Simulation summary

Compound	Symmetry	Case	Method	Remark	Result	measured
HgCdSeTe	P3m1, trigonal	-	GGA-PBE	doubtful: it includes the strain energy of another functional's geometry	formation energy per atom -0.32 eV per atom	-
Al₄Ga₂N₃Sb₃	P3m1, trigonal	-	DFT-LDA	doubtful: it includes the strain energy of another functional's geometry	formation energy per atom -0.49 eV per atom	-
epsilon-FeSi	P213	+2.4% uniaxial strain along [001]	revPBE	without LO-TO splitting	top zone-centre optical mode 464 cm-1	unstrained FeSi (cubic B20, P213): highest zone-centre phonon = 436 cm⁻¹ (Raman scattering)
Ru₃YSi₂	P6/mmm, hexagonal	at the lattice parameters of YRu₃Al₂	revPBE	-	magnetic moment per atom 0.04 Bohr magnetons per atom	-
ordered CuI₀.₂₅Cl₀.₇₅	P4̄3m, cubic	-	r²SCAN	-	direction-averaged hole mass mh (harmonic mean) 0.850 mₑ	-
LiInSe2	P-4m2	-	MACE-MPA-0+D3(BJ) (machine-learned potential)	-	Voigt–Reuss–Hill shear modulus 14.52 GPa; Young's modulus (Voigt–Reuss–Hill average) 38.60 GPa; elastic tensor component C11 69.73 GPa; elastic tensor component C12 17.50 GPa; elastic tensor component C13 30.19 GPa; elastic tensor component C33 46.75 GPa	-
AlGa₃P₂As₂	Amm2, orthorhombic	uniaxial strain ε = +2.4% along [010]	GFN1-xTB (tight binding)	-	energy difference ΔE with respect to the unstrained lattice 3.412 meV atom⁻¹; uniaxial stress σ (positive in tension) 1.997 GPa	-
PbSnLi₂I₆	P4/mmm, tetragonal	-	GGA-PBE	-	direction-averaged hole mass mh (harmonic mean) 0.054 mₑ	-
zirconium tritelluride (ZrTe₃)	P2₁/m, monoclinic	-	rev-vdW-DF2	-	V/N 29.1 Å³/atom	volume = 28.95 Å³/atom (293 K, diffraction)
ordered MgS₀.₅Se₀.₅	P4̄m2, tetragonal	+2% biaxial strain parallel to (001), zero out-of-plane strain	MACE-MPA-0+D3(BJ) (machine-learned potential)	-	energy difference ΔE with respect to the unstrained lattice 6.872 meV atom⁻¹; mean in-plane normal stress in the tension-positive convention 2.169 GPa	-
ε-InSe	P-6m2	-	GW (G₀W₀@PBE)	-	calculated electronic band gap 0.88 eV	band gap = 1.31 eV (4 K, near-band-edge photoluminescence peak)
BiNaO₂	P2₁/m, monoclinic	-	HSE06@PBE	-	calculated electronic band gap 2.55 eV	-
IrFeVGe	F4̄3m, cubic	at the lattice parameters of VFeCoGe	DFT-LDA	-	electronic density of states near the Fermi level (within about 0.2 eV) 0.910 states/eV per atom; average Fermi velocity 2.034 10⁵ m/s; spin polarization around the Fermi energy 73.12 %; maximum spin magnetic moment on a single atom 1.221 Bohr magnetons	-
Co₆WTa	P6̄m2, hexagonal	uniaxial strain ε = -2% along [0001]	MS2	-	electronic density of states near the Fermi level (within about 0.2 eV) 0.818 states/eV per atom	-
Co₈MoTa₂Ti	P3m1, trigonal	-	GGA-PBEsol	-	electronic density of states near the Fermi level (within about 0.4 eV) 1.458 states/eV per atom; spin polarization around the Fermi energy -7.16 %; maximum spin magnetic moment on a single atom 0.620 Bohr magnetons	-
LuScIn2N4	Cm	-	r²SCAN	-	mass density 8.328 g cm⁻³; average nearest-neighbor distance 2.294 Å; cell length a 10.91 Å; unit-cell parameter b 3.301 Å; cell parameter along the c axis 5.672 Å; lattice angle β of the conventional cell 99.36 °	-
ScInO₃	P6₃/mmc, hexagonal	-0.75% (0001) biaxial strain	rev-vdW-DF2	doubtful	direction-averaged hole mass mh (harmonic mean) 0.723 mₑ	-
Cu2InAlO4	P-3m1	+1% biaxial strain in the (10-10) plane	HSEsol	doubtful: the step to a band edge, which was taken from another method's bands, may not hold here	calculated electronic band gap 1.97 eV	-
ordered AlP₀.₄As₀.₆	R3m, rhombohedral	-1% (0001) biaxial strain	GGA-PBE	-	ε(0) 11.0	-
RuLaBa₂O₆	P1̄, triclinic	uniaxial ε_[100] = +2%, ε⊥ = 0	HSE06@PBE	-	magnetic moment per atom 0.30 Bohr magnetons per atom	-
Ge₅C₇	P3m1, trigonal	-	PBEsol+SOC	doubtful: it includes the strain energy of another functional's geometry	formation energy per atom 0.78 eV per atom	-
V₂NbTaN₄	Pmm2, orthorhombic	+1% (001) biaxial strain	GGA-PBEsol	-	cell length a 2.876 Å; unit-cell parameter b 5.553 Å; cell parameter along the c axis 4.873 Å; mass density 9.211 g cm⁻³; average nearest-neighbor distance 2.130 Å; shortest N–X distance (X in the first shell) 2.122 Å	-
K2LiOs2O6	R-3	-	SevenNet-l3i5 (machine-learned potential)	-	Voigt–Reuss–Hill shear modulus 24.12 GPa; Young's modulus (Voigt–Reuss–Hill average) 64.60 GPa; elastic tensor component C11 112.5 GPa; elastic tensor component C12 59.13 GPa; elastic tensor component C13 36.31 GPa; elastic tensor component C33 116.6 GPa	-
AlIn₅Sb₆	Cm, monoclinic	at the lattice parameters of Ga₅AlSb₆	GGA-PBEsol	-	average nearest-neighbor distance 2.640 Å; average of the 4 shortest interatomic distances from the In site 2.691 Å	-